{"formula": "AlIn₄As₂Sb₃(010) surface", "sg": "Cm", "case": "4.5 Å film", "xc": "PBE+D3(BJ)", "ionization potential [eV]": 4.8}
{"formula": "HfO2", "sg": "Pca21", "case": "(100) surface, 10.5 Å film", "xc": "GGA-PBEsol", "ionization potential [eV]": 7.1}
{"formula": "cadmium zinc telluride (CdZnTe₂)", "sg": "R3m", "case": "(11-20) surface plane, 4.4 Å film", "xc": "PBE0@PBE", "ionization potential [eV]": 6.2}
{"formula": "ScBiSSeTe", "case": "neutral Se vacancy (next to 2 Bi and 1 Sc) in a sheet, 20-atom cell", "xc": "GGA-PBE", "remark": "doubtful", "ionization potential [eV]": 5.0}
{"formula": "Bi₂Sb₄Te₉", "sg": "C2/m", "case": "atomically thin sheet, 2 layers", "xc": "PBE+D3(BJ)", "ionization potential [eV]": 4.7}
{"formula": "InGa2As3", "sg": "I-4m2", "case": "(100) surface, 10.4 Å film", "xc": "RPBE", "ionization potential [eV]": 4.7}
{"formula": "c-boron monophosphide(110) surface", "case": "11.2 Å film", "xc": "GGA-PBEsol", "ionization potential [eV]": 5.5}
{"formula": "2H-aluminium nitride(10-10) surface", "case": "13.5 Å film", "expt.": "AlN (P63mc): ionisation energy 9.5 eV (air-exposed epitaxial film, unchanged after sputter and anneal, synchrotron ARUPS)", "xc": "PBEsol+D3(BJ)", "ionization potential [eV]": 5.7}
{"formula": "hafnium zirconate(010) surface", "sg": "Pc", "case": "10.1 Å film", "xc": "r²SCAN", "ionization potential [eV]": 7.3}
{"formula": "PtSnS", "sg": "P213", "case": "(001) surface, 9.2 Å film", "xc": "HSE06", "ionization potential [eV]": 5.5}
{"formula": "chalcopyrite AIS(110) surface", "sg": "I-42d", "case": "6.3 Å film", "xc": "LDA", "ionization potential [eV]": 6.0}
{"formula": "boron nitride", "sg": "P-6m2", "case": "atomically thin sheet, 2 layers", "xc": "r²SCAN+rVV10", "remark": "doubtful", "ionization potential [eV]": 6.1}
{"formula": "PtMoS₃Se", "sg": "Pm", "case": "atomically thin sheet, 2 layers", "xc": "r²SCAN+rVV10", "remark": "doubtful", "ionization potential [eV]": 5.9}
{"formula": "2H-SnS2", "sg": "P-3m1", "case": "sheet, 5 layers", "expt.": "SnS2 (P-3m1): ionisation energy 6.44 eV (single crystal, 300 K, slight surface contamination, possible band bending, XPS)", "xc": "PBE0@PBE", "ionization potential [eV]": 7.6}
{"formula": "cubic gallium(III) arsenide(110) surface", "case": "10.1 Å film", "expt.": "ionisation energy 5.5 eV (zinc blende, single crystal, (110) face, cleaved in UHV)", "xc": "PBE+D3(BJ)", "ionization potential [eV]": 4.9}
{"formula": "rock salt sodium bromide(110) surface", "case": "8.4 Å film", "xc": "r²SCAN", "ionization potential [eV]": 6.3}
{"formula": "Bi₄SSeTe₄", "sg": "C2/m", "case": "atomically thin sheet, 1 layer", "xc": "PBE+D3(BJ)", "ionization potential [eV]": 5.4}
{"formula": "antimony(III) selenide", "sg": "Pnma", "case": "atomically thin sheet, 1 layer", "expt.": "Sb2Se3 (orthorhombic, Pbnm setting, Pnma): ionisation energy 5.13 eV ((100) face, XPS valence band edge and secondary electron cut-off)", "xc": "PBE+D3(BJ)", "ionization potential [eV]": 5.2}
{"formula": "HfCaNP(11-20) surface", "sg": "R3m", "case": "7.0 Å film", "xc": "GGA-PBE", "ionization potential [eV]": 3.8}
{"formula": "germanium monotelluride(10-10) surface", "sg": "P6₃/mmc", "case": "7.4 Å film", "xc": "GGA-PBEsol", "ionization potential [eV]": 4.3}
{"formula": "CuAgClBr(11-20) surface", "sg": "P3m1", "case": "7.9 Å film", "xc": "LDA", "ionization potential [eV]": 5.8}
{"formula": "CuPt-ordered In₂PAs(11-20) surface", "case": "8.5 Å film", "xc": "PBE+D3(BJ)", "ionization potential [eV]": 5.0}
{"formula": "In2Ga2AlP5", "sg": "Imm2", "case": "(010) surface, 4.0 Å film", "xc": "HSE06", "ionization potential [eV]": 5.8}
{"formula": "scandium indium nitride (Sc₂InN₃)", "sg": "P-3m1", "case": "(10-10) surface plane, 11.2 Å film", "xc": "HSE06", "ionization potential [eV]": 4.0}
{"formula": "HfSiC₂(11-20) surface", "sg": "P3m1", "case": "8.3 Å film", "xc": "HSE03", "ionization potential [eV]": 3.9}
{"formula": "Bi₃SbTe₆", "case": "V(Te)× defect (site 5 of 6) in a sheet, 20-atom cell", "xc": "GGA-PBEsol", "remark": "doubtful", "ionization potential [eV]": 4.8}
{"formula": "stishovite (SiO2)", "sg": "P42/mnm", "case": "(001) surface, 4.0 Å film", "expt.": "SiO2 (amorphous): ionisation energy 9.4 eV", "xc": "RPBE", "ionization potential [eV]": 6.8}
{"formula": "lithium lutetium chloride (Li₂LuCl₅)", "sg": "I4/m", "case": "(100) surface plane, 8.1 Å film", "xc": "LDA", "ionization potential [eV]": 7.7}
{"formula": "SnSi3", "sg": "Fmm2", "case": "(100) surface, 8.1 Å film, hydrogen-capped", "xc": "GGA-PBE", "ionization potential [eV]": 4.7}
{"formula": "In₃As₂Sb(11-20) surface", "sg": "P3m1", "case": "8.8 Å film", "xc": "GGA-PBEsol", "ionization potential [eV]": 4.8}
{"formula": "LaSO(110) surface", "sg": "Cmce", "case": "5.4 Å film", "xc": "HSE06@PBE", "ionization potential [eV]": 4.7}
{"formula": "alpha′-gallium sesquisulfide(010) surface", "sg": "Cc", "case": "9.8 Å film", "xc": "PBE+D3(BJ)", "ionization potential [eV]": 6.1}